compound; space group; case; measured; method; remark; result
In4NP2Sb; P-4m2; +2.25% shear strain between [001] and [100]; -; GGA-PBEsol; doubtful; DOS within ~0.2 eV of E_F 0.088 states/eV per atom
beta-Cu2HgI4; I-42m; +2.4% biaxial strain in the (100) plane, other dimensions held; -; r²SCAN; doubtful; total energy per atom referenced to zero strain 4.245 meV per atom
ordered Hf0.5Zr0.5O2; P-4m2; +1% biaxial strain in the (001) plane; -; HSE06@PBE; -; calculated VBM–CBM gap 6.08 eV
BaTaO3; Pm-3m; on the lattice of BaCeO3; -; LDA+SOC; -; DOS within ~0.2 eV of E_F 0.335 states/eV per atom
AlTaO4; C2/m; -2% biaxial strain in the (001) plane; "AlTaO4 (C2/m): a = 12.135, b = 3.776, c = 6.449 Å (database entry for the structure in Z. Anorg. Allg. Chem. 596, on the paper's own axes); unstrained AlTaO4 (alumotantite, Pbcn): density 7.47 g/cm³"; GGA-PBEsol; -; "unit-cell parameter a 11.92 Å; unit-cell edge length b 3.710 Å; c 6.529 Å; mass density 6.559 g/cm3; ⟨d_NN⟩ 1.845 Å; smallest first-neighbour distance of tantalum 1.814 Å"
Sb4Se3SI4; Pm; -; -; PBE0@PBE; -; calculated smallest valence-to-conduction band gap at the same k-point 2.640 eV
NiCu3; I4/mmm; -; Cu0.75Ni0.25 (alloy, Fm-3m): band gap 0 eV (metallic, no gap); GGA-PBEsol; -; calculated VBM–CBM gap 0.00 eV
Pt2Ge; P63/mmc; at 10 GPa; -; GGA-PBE; -; atomic volume 15.1 A^3/atom
TiSnS4; -; sheet; -; GGA-PBE; -; EA 6.33 eV
YGa2; P6/mmm; -; -; r²SCAN; -; "DOS within ~0.2 eV of E_F 0.357 states/eV per atom; average band velocity magnitude at E_F 6.938 10⁵ m/s"
Hf2NbMoN4; P-6m2; -; -; GGA-PBEsol; -; "unit-cell parameter a 2.999 Å; c 10.98 Å; mass density 11.68 g/cm3; ⟨d_NN⟩ 2.194 Å; smallest first-neighbour distance of niobium 2.189 Å; longest center-to-vertex distance in the Nb coordination polyhedron 2.189 Å"
Mg14ZnSb; P-6m2; -; -; SevenNet-l3i5 (machine-learned potential); -; formation energy per atom -0.03 eV/atom
La2ZnMo3O10; I-4m2; -; -; GGA-PBE; -; "DOS within ~0.4 eV of E_F 0.462 states/eV per atom; degree of spin polarisation around E_F 24.31 %"
HfWN2; P-6m2; on the lattice of VWN2; -; SCAN; -; "DOS within ~0.2 eV of E_F 0.189 states/eV per atom; average band velocity magnitude at E_F 3.178 10⁵ m/s"
K2Co2P2O9; P-1; -; -; PBE+U; -; atomic volume 16.8 A^3/atom
TaSi4C5; P3m1; -; -; GGA-PBEsol; -; formation energy per atom -0.10 eV/atom
Sn2AuIn; Fm-3m; -; -; PET-OMat-S (machine-learned potential); -; formation energy per atom 0.03 eV/atom
ReSSe; R3m; -; -; PW91; -; "electronic density of states at the Fermi level N(E_F) 0.701 states/eV per atom; average band velocity magnitude at E_F 3.734 10⁵ m/s"
HfNiSi; F-43m; -2.25% biaxial strain in the (001) plane; -; PW91; -; "total energy per atom referenced to zero strain 16.04 meV per atom; average in-plane stress (σ_xx + σ_yy)/2 (tensile > 0) -7.331 GPa"
Mg2ZnO3; P-3m1; -0.5% uniaxial strain along [0001]; -; GGA-PBEsol; -; "unit-cell parameter a 3.000 Å; c 7.272 Å; mass density 4.747 g/cm3; ⟨d_NN⟩ 2.104 Å; smallest first-neighbour distance of oxygen 2.095 Å; longest center-to-vertex distance in the O coordination polyhedron 2.136 Å"
silicon carbide (SiC); P3m1; -; -; GGA-PBE; -; DOS within ~0.2 eV of E_F 0.206 states/eV per atom
LiFeNbO4; Imma; no spin; -; DFT-LDA; doubtful: it includes the strain energy of another functional's geometry; relative energy vs. the run started from ferromagnetic order 7.55 meV per Fe atom
phi-AgIn2; I4/mcm; +2.4% biaxial strain in the (100) plane; unstrained AgIn2 (I4/mcm): volume 22.17 Å³/atom (diffraction); MACE-MPA-0 (machine-learned potential); -; atomic volume 23.7 A^3/atom
Pt2Si; I4/mmm; -; -; r²SCAN; -; "DOS within ~0.2 eV of E_F 0.235 states/eV per atom; average band velocity magnitude at E_F 11.17 10⁵ m/s"
LiGa3; Pm-3m; -; -; r2SCAN+D3(BJ)-ATM; doubtful; average band velocity magnitude at E_F 13.96 10⁵ m/s
InAlP2; R-3m; -; -; GGA-PBE; -; formation energy per atom -0.15 eV/atom
Hf2WMoN4; C2/m; -; -; PET-OMat-S (machine-learned potential); -; atomic volume 11.0 A^3/atom
ordered Ga0.5Al0.5P0.25As0.75; P-4m2; -1% biaxial strain in the (001) plane; -; GGA-PBEsol; -; atomic volume 21.9 A^3/atom
GaAl6SbAs6; Cm; -; -; r²SCAN; -; calculated VBM–CBM gap 1.42 eV
ordered Sn0.5Ge0.5STe0.25Se0.75; -; two-dimensional structure, +1.6% biaxial strain in its plane; -; GGA-PBEsol; -; calculated VBM–CBM gap 0.00 eV
ordered Ge0.125Si0.875; P-43m; -; -; HSE; -; calculated smallest valence-to-conduction band gap at the same k-point 1.126 eV
B6AlP7; R3m; -; -; PET-MAD-S 1.6 (machine-learned potential); -; atomic volume 12.7 A^3/atom